First-principles data

formula  symmetry  theory  E_f [eV/atom]  lab value
La3CuHfS7  P63, hexagonal  DFT-PBEsol  -1.8  -
TiRu  Imma, orthorhombic  RPA@r2SCAN  -0.5  TiRu (Pm-3m): formation enthalpy = -154 kJ/mol (by calorimetry)